Simulation summary

* TiGe2(111)/CaUO4(01-12): r2SCAN+rVV10 minimum interfacial distance 1.82 Å, interface dipole potential -0.114 eV
* NbGa3(112)/Bi2O3(010): r2SCAN+rVV10 (remark: this method failed a lab check: work of separation) ideal work of separation (W_sep) 0.919 J/m²
* Nb3Te(100)/Ba3TiS5(001): r2SCAN+rVV10 minimum interfacial distance 2.51 Å, interface dipole potential 0.431 eV
* blue gold (AuIn2): r2SCAN atomic volume 23.6 Å³/atom; vs expt.: volume 22.91 Å³/atom (diffraction)
* TiN(100) on tetragonal BaTiO3(100): r2SCAN+rVV10 with HSE06 band edges (remark: this method failed a lab check: a barrier's change between two metals on one substrate) n-type barrier height 0.0505 eV, p-type barrier height 3.23 eV
* CaHCl(001)/BaSnO3(100): r2SCAN+rVV10 ideal work of separation (W_sep) 0.301 J/m², minimum interfacial distance 2.99 Å, interface dipole potential -0.334 eV
* Pd(001) on a NbN(001) (rock salt type) substrate: r2SCAN+rVV10 separation work 2.94 J/m², work of adhesion (capped at twice the metal surface energy) 2.94 J/m², contact angle 66.3 °, interfacial spacing d 1.99 Å
* AlGaAs2(100) [zincblende (110)] on tetragonal GeO2(110): r2SCAN+rVV10 with HSE06 band edges valence band offset ΔEv (positive if lower in the substrate) 2.57 eV, conduction band offset ΔEc (positive if lower in the substrate) 0.568 eV
* Sb2S3(100)/GdGaO3(001): r2SCAN+rVV10 ideal work of separation (W_sep) 0.704 J/m², minimum interfacial distance 2.20 Å, interface dipole potential -0.00588 eV
* Mo2N(101)/DyNiSb(110): r2SCAN+rVV10 (remark: this method failed a lab check: work of separation) ideal work of separation (W_sep) 3.29 J/m²
* BaMg2P2(0001) on Si(110), fit 3: r2SCAN+rVV10 with HSE06 band edges valence band offset ΔEv (positive if lower in the substrate) -0.559 eV, conduction band offset ΔEc (positive if lower in the substrate) 0.0813 eV
* orthorhombic ZnSiN2 (space group Pna21): r2SCAN formation energy -0.97 eV per atom